Calculated properties

rock-salt SnSe in Fm-3m was studied in r2SCAN+SOC, where its Hill-averaged shear modulus G<sub>H</sub> equals 31.99 GPa, its E<sub>VRH</sub> equals 80.01 GPa, its second-order elastic constant C<sub>11</sub> equals 136.3 GPa, its second-order elastic constant C<sub>12</sub> equals 12.05 GPa and its second-order elastic constant C<sub>44</sub> equals 19.81 GPa. In experiments on SnSe (Pnma), the shear modulus is 9.7 GPa (ultrasonic pulse echo). In experiments on SnSe (α, Pnma), the Young's modulus is 39 GPa. Within CHGNet 0.3.0 (machine-learned potential), selenium (Se) in #154 (at p = 4 GPa) is found to have an average volume per atom of 24.6 Å³/atom. Experimentally, Se (P21/c) at ambient pressure has a volume of 28.47 Å³/atom (173 K, diffraction).